Within GGA-PBE, double perovskite Ba2MgMoO6 is found to have a mean atomic volume of 13.6 Å3/atom.

Ba3GeO9Tc2 (space group P4/mmm) was studied in r2SCAN meta-GGA, where its mean atomic volume equals 12.8 Å3/atom.

BiInPt2Zr2 (space group I-42d) was studied in GGA-PBE, where its mean atomic volume equals 22.7 Å3/atom.

B2Mo3Se9 (space group P-62m) was studied in r²SCAN+D4, where its mean atomic volume equals 21.2 Å3/atom.

CaCsKSi4 (space group P21/m) was studied in r2SCAN meta-GGA, where its mean atomic volume equals 29.9 Å3/atom.

cesium trichlorocuprate(II) (space group P-1) was studied in r²SCAN+rVV10, where its mean atomic volume equals 38.0 Å3/atom. Measurements on CsCuCl3 (P6122) find a volume of 26.94 Å³/atom (diffraction).

Within GGA-PBEsol, Pt4ScSi (space group P4/mmm) is found to have a mean atomic volume of 17.2 Å3/atom.

thallium tantalum selenide (space group I-43m) was studied in r²SCAN+rVV10, where its mean atomic volume equals 30.5 Å3/atom.